{"formula": "FeMnGe", "sg": "P-3m1, #164", "xc": "DFT (r2SCAN)", "bulk elastic modulus [GPa]": 96}
{"formula": "MgCaBaP2", "sg": "P3m1, #156", "xc": "DFT (r2SCAN)", "bulk elastic modulus [GPa]": 47}
{"formula": "In3BiTe2", "sg": "P-3m1, #164", "xc": "r²SCAN+rVV10", "bulk elastic modulus [GPa]": 50}
{"formula": "Co5Li2GeB2", "sg": "P4/mbm, #127", "xc": "DFT (r2SCAN)", "bulk elastic modulus [GPa]": 161}
{"formula": "V4O7", "sg": "P-1", "xc": "DFT (r2SCAN)", "bulk elastic modulus [GPa]": 215}
{"formula": "epsilon-dititanium nitride", "sg": "P42/mnm, #136", "xc": "DFT (r2SCAN)", "bulk elastic modulus [GPa]": 217}
{"formula": "strontium zinc niobate", "sg": "P-3m1, #164", "xc": "DFT (r2SCAN)", "bulk elastic modulus [GPa]": 157}
{"formula": "Ni2MgSi2", "sg": "I4/mmm, #139", "xc": "DFT (r2SCAN)", "bulk elastic modulus [GPa]": 132}
{"formula": "NaAsS2", "sg": "P21/c, #14", "xc": "r²SCAN+rVV10", "bulk elastic modulus [GPa]": 23}
{"formula": "monoclinic AlNbO4", "sg": "C2/m", "xc": "DFT (r2SCAN)", "bulk elastic modulus [GPa]": 193}
{"formula": "SrCu2O2", "sg": "I41/amd", "xc": "DFT (PBEsol)", "bulk elastic modulus [GPa]": 84}
{"formula": "Zr2ScN3", "sg": "Immm, #71", "xc": "DFT (r2SCAN)", "bulk elastic modulus [GPa]": 248}
{"formula": "ZnHf2B2", "sg": "P-6m2, #187", "xc": "DFT (r2SCAN)", "bulk elastic modulus [GPa]": 149}
{"formula": "VMg2O4", "sg": "I41/amd, #141", "xc": "r²SCAN+U", "bulk elastic modulus [GPa]": 169}
{"formula": "rhombohedral Sb2Te3", "sg": "R-3m", "xc": "r²SCAN+rVV10", "bulk elastic modulus [GPa]": 31, "measured": "bulk modulus = 36.1 GPa (alpha, rhombohedral, powder, equation of state from earlier experiments)"}
{"formula": "Al2GeSe", "sg": "I-42d, #122", "xc": "DFT (r2SCAN)", "bulk elastic modulus [GPa]": 63}